Computed values

| crystal | experimental value | functional | computed band gap E_g [eV] |
|---|---|---|---|
| α-SrAl2O4 | band gap = 6.5 eV | an optimally tuned hybrid with spin-orbit coupling | 7.7 |